DFT results

Ge$_6$SSe$_2$Te$_3$ (space group No. 1); PBEsol; theoretical widest gap in the density of states around E$_F$ 0.332 eV; theoretical E$_{LUMO}$ − E$_{HOMO}$ 0.332 eV
perovskite yttrium scandate, Cd$_{Sc}$ center, 1-in-8 replacement; DD-RSH-CAM; theoretical widest gap in the density of states around E$_F$ 5.377 eV; theoretical E$_{LUMO}$ − E$_{HOMO}$ 1.186 eV; total spin magnetic moment of the cell 1 Bohr magnetons; highest spin magnetic moment among all atomic sites 0.331 Bohr magnetons [experiment: YScO3 (phase not stated): band gap 5.8 eV (film, co-sputtered on Ge)]
BaLa$_2$O$_4$ (space group No. 63), Ba$_{i}^{×}$ center, simulation box of 28 atoms; r²SCAN; theoretical widest gap in the density of states around E$_F$ 2.718 eV; theoretical E$_{LUMO}$ − E$_{HOMO}$ 0.000 eV
HfZr$_3$S$_7$Se (space group No. 156); rev-vdW-DF2; theoretical widest gap in the density of states around E$_F$ 0.347 eV; theoretical E$_{LUMO}$ − E$_{HOMO}$ 0.347 eV
Cd$_4$HgSe$_2$Te$_3$ (space group No. 8); CAM-B3LYP; theoretical widest gap in the density of states around E$_F$ 3.006 eV; theoretical E$_{LUMO}$ − E$_{HOMO}$ 3.006 eV
Ga$_3$Al$_4$P$_6$As (space group No. 160); HSE06; theoretical widest gap in the density of states around E$_F$ 1.826 eV; theoretical E$_{LUMO}$ − E$_{HOMO}$ 1.826 eV
Rb2GeCl4Br2 (space group I4/mmm), S substituting for Cl, 1 in 16; PBEsol; theoretical widest gap in the density of states around E$_F$ 1.145 eV; theoretical E$_{LUMO}$ − E$_{HOMO}$ 0.000 eV
cubic gadolinium oxide; HSE06; theoretical widest gap in the density of states around E$_F$ 5.070 eV; theoretical E$_{LUMO}$ − E$_{HOMO}$ 5.070 eV; highest spin magnetic moment among all atomic sites 6.931 Bohr magnetons [experiment: band gap 5.3 eV (bixbyite)]
rhombohedral barium bismuthate (space group No. 148); LDA; theoretical widest gap in the density of states around E$_F$ 0.335 eV; theoretical E$_{LUMO}$ − E$_{HOMO}$ 0.335 eV
ScInN$_2$ (space group No. 156); N12-SX; theoretical widest gap in the density of states around E$_F$ 2.312 eV; theoretical E$_{LUMO}$ − E$_{HOMO}$ 2.312 eV
rubidium indium molybdate (space group No. 164), Va$_{Mo}^{×}$ center, simulation box of 36 atoms; HISS; theoretical widest gap in the density of states around E$_F$ 4.377 eV; theoretical E$_{LUMO}$ − E$_{HOMO}$ 4.377 eV; total spin magnetic moment of the cell 6 Bohr magnetons; highest spin magnetic moment among all atomic sites 1.872 Bohr magnetons
KAuH$_3$ (space group No. 139); HSE06; theoretical widest gap in the density of states around E$_F$ 1.633 eV; theoretical E$_{LUMO}$ − E$_{HOMO}$ 1.633 eV
Ga$_3$Al$_4$P$_4$As$_3$ (space group No. 160), S$_{P}$ center (site 2 of 4), 1-in-12 replacement; r²SCANh; theoretical widest gap in the density of states around E$_F$ 1.420 eV; theoretical E$_{LUMO}$ − E$_{HOMO}$ 0.000 eV
PbCd$_3$Se$_3$Te (space group No. 25), Sb$_{Te}$ center, 1-in-4 replacement; r²SCAN; theoretical widest gap in the density of states around E$_F$ 1.490 eV; theoretical E$_{LUMO}$ − E$_{HOMO}$ 0.000 eV
YSc$_4$InN$_6$ (space group No. 156), Ti$_{Sc}$ center (site 3 of 4), 1-in-12 replacement; r²SCAN; theoretical widest gap in the density of states around E$_F$ 0.627 eV; theoretical E$_{LUMO}$ − E$_{HOMO}$ 0.000 eV
CdAlSbTe (space group No. 160), Zn$_{Cd}$ center, 1-in-7 replacement; GAM; theoretical widest gap in the density of states around E$_F$ 0.589 eV; theoretical E$_{LUMO}$ − E$_{HOMO}$ 0.589 eV
trirutile Ta$_2$VO$_6$; revPBE0 (remark: not the ground state); theoretical widest gap in the density of states around E$_F$ 2.321 eV; theoretical E$_{LUMO}$ − E$_{HOMO}$ 2.321 eV; highest spin magnetic moment among all atomic sites 2.377 Bohr magnetons
Sc$_2$TiO$_5$ (space group No. 36), Hf$_{Sc}$ center (site 1 of 2), 1-in-12 replacement; PBEsol; theoretical widest gap in the density of states around E$_F$ 3.328 eV; theoretical E$_{LUMO}$ − E$_{HOMO}$ 0.000 eV
MgPb$_2$S$_2$Se (space group No. 156); HSE06; theoretical widest gap in the density of states around E$_F$ 0.978 eV; theoretical E$_{LUMO}$ − E$_{HOMO}$ 0.978 eV
calcium stannate (space group No. 148), Au$_{Sn}$ center, with 25% gold; RS-DDH; theoretical widest gap in the density of states around E$_F$ 2.922 eV; theoretical E$_{LUMO}$ − E$_{HOMO}$ 2.922 eV; total spin magnetic moment of the cell 1 Bohr magnetons; highest spin magnetic moment among all atomic sites 0.371 Bohr magnetons [experiment: undoped CaSnO3 (R-3): band gap 4.4 eV (powder, optical absorption)]
InAl$_4$P$_5$ (space group No. 119); HSE06; theoretical widest gap in the density of states around E$_F$ 2.221 eV; theoretical E$_{LUMO}$ − E$_{HOMO}$ 2.221 eV
Pb$_2$HfSnO$_6$ (space group No. 146); HSE06; theoretical widest gap in the density of states around E$_F$ 4.161 eV; theoretical E$_{LUMO}$ − E$_{HOMO}$ 4.161 eV
Ac$_2$CoSnO$_6$ (space group No. 12); HSE06 (remark: not the ground state); theoretical widest gap in the density of states around E$_F$ 3.782 eV; theoretical E$_{LUMO}$ − E$_{HOMO}$ 3.782 eV; highest spin magnetic moment among all atomic sites 2.692 Bohr magnetons
CdCN2 (space group R-3m), Pb substituting for Cd, 1 in 13; HSE06+SOC; theoretical widest gap in the density of states around E$_F$ 3.840 eV; theoretical E$_{LUMO}$ − E$_{HOMO}$ 3.840 eV
hexagonal perovskite Ba$_5$Ta$_4$O$_{15}$, Mn$_{Ta}$ center (3-fold site), 1-in-4 replacement; r²SCAN; theoretical widest gap in the density of states around E$_F$ 1.970 eV; theoretical E$_{LUMO}$ − E$_{HOMO}$ 0.000 eV [experiment: Ba5Ta4O15 (P-3m1): band gap 4.06 eV (undoped)]
Cs$_2$NbOCl$_5$ (space group No. 107); M05; theoretical widest gap in the density of states around E$_F$ 4.374 eV; theoretical E$_{LUMO}$ − E$_{HOMO}$ 4.374 eV
Sr$_4$Sn$_4$O$_{11}$ (space group No. 6), Pb$_{Sn}$ center (5-fold site), with 12.5% lead; HSE06; theoretical widest gap in the density of states around E$_F$ 1.635 eV; theoretical E$_{LUMO}$ − E$_{HOMO}$ 1.635 eV
BiTaO4 (space group P-1); HSE06; theoretical widest gap in the density of states around E$_F$ 4.250 eV; theoretical E$_{LUMO}$ − E$_{HOMO}$ 4.250 eV [experiment: band gap 3.06 eV (powder, UV-vis diffuse reflectance)]
high-pressure clinoenstatite (MgSiO3) (space group C2/c), H substituting for O (4-fold site), 1 in 24; HSE06; theoretical widest gap in the density of states around E$_F$ 3.992 eV; theoretical E$_{LUMO}$ − E$_{HOMO}$ 2.309 eV; total spin magnetic moment of the cell 1 Bohr magnetons; highest spin magnetic moment among all atomic sites 0.127 Bohr magnetons [experiment: undoped MgSiO3 (enstatite, Pbca): band gap 8.8 eV (300 K, normal-incidence specular reflectance)]
K$_2$NaTiOF$_5$ (space group No. 107), Va$_{K}^{×}$ center, simulation box of 30 atoms; DD-RSH-CAM (remark: doubtful: the k-mesh, or the interpolation on it, may be too coarse); theoretical widest gap in the density of states around E$_F$ 4.146 eV; theoretical E$_{LUMO}$ − E$_{HOMO}$ 0.000 eV
ScSiSe$_3$, Tl$_{Si}$ center in a sheet, 1-in-8 replacement; HISS; theoretical widest gap in the density of states around E$_F$ 1.344 eV; theoretical E$_{LUMO}$ − E$_{HOMO}$ 1.344 eV; total spin magnetic moment of the cell 1 Bohr magnetons; highest spin magnetic moment among all atomic sites 0.180 Bohr magnetons
SiGe (space group No. 51); HSE06; theoretical widest gap in the density of states around E$_F$ 0.961 eV; theoretical E$_{LUMO}$ − E$_{HOMO}$ 0.961 eV [experiment: Si0.5Ge0.5 (alloy, amorphous): optical gap 1.43 eV (film, hydrogenated a-Si,Ge:H, about 50 at.% Ge, magnetron sputtered, Tauc plot)]